Computed values

* PtMnSr$_3$O$_6$ in R$\bar{3}$c, no. 167: PBE+U E$_{form}$ -2.46 eV/atom
* Bi2TiAlO6 in P4/mmm: MACE-MPA-0 (machine-learned potential) E$_{form}$ -2.13 eV/atom
* CuZrSi$_2$ in P4/nmm, no. 129: DFT (PBE) (remark: doubtful: it includes the strain energy of another functional's geometry) E$_{form}$ -0.52 eV/atom
* magnesium titanate (MgTiO$_3$) in C2/m, no. 12: r2SCAN meta-GGA E$_{form}$ -3.21 eV/atom; vs measured: MgTiO3 (R-3): formation enthalpy = -1572.6 kJ/mol (298.15 K, solution calorimetry)
* ZrSi4C5 in R3m: r2SCAN meta-GGA E$_{form}$ -0.20 eV/atom
* BiAlNi$_6$ in Pmm2, no. 25: BLYP (remark: doubtful: it includes the strain energy of another functional's geometry) E$_{form}$ -0.02 eV/atom
* Al$_3$InZn$_2$O$_8$ in Cm, no. 8: DFT (PBE) E$_{form}$ -2.23 eV/atom
* Sn$_3$S$_4$Se$_2$ in P$\bar{3}$m1, no. 164: rVV10 E$_{form}$ -0.42 eV/atom
* Cd2PCl in P3m1: PET-MAD-S 1.6 (machine-learned potential) E$_{form}$ -0.52 eV/atom
* RuZrPb$_2$O$_6$ in P4/mmm, no. 123: DFT (PBEsol) (remark: doubtful) E$_{form}$ -1.76 eV/atom
* Zn$_3$MgS$_3$Te in P3m1, no. 156: LAK (remark: doubtful: it includes the strain energy of another functional's geometry) E$_{form}$ -1.06 eV/atom
* ordered Ta$_{0.25}$Nb$_{0.75}$P in Imm2, no. 44: r2SCAN meta-GGA (remark: doubtful) E$_{form}$ -1.07 eV/atom
* VNbTi$_2$Si$_8$ in Pmm2, no. 25: DFT-LDA (remark: doubtful: it includes the strain energy of another functional's geometry) E$_{form}$ -0.53 eV/atom
* divanadium hydride (V$_2$H) in C222, no. 21: LAK (remark: doubtful: it includes the strain energy of another functional's geometry) E$_{form}$ -0.18 eV/atom
* yttrium tantalate (YTaO$_4$) in P$\bar{4}$m2, no. 115: DFT (PBEsol) E$_{form}$ -3.14 eV/atom; vs measured: YTaO4 (M' monoclinic, P2/c): formation enthalpy = -2067 kJ/mol (powder, 298 K, oxide melt solution calorimetry with literature oxide enthalpies)
* Al$_9$Mn$_2$Sc in P6/mmm, no. 191: DFT (PBE) E$_{form}$ -0.20 eV/atom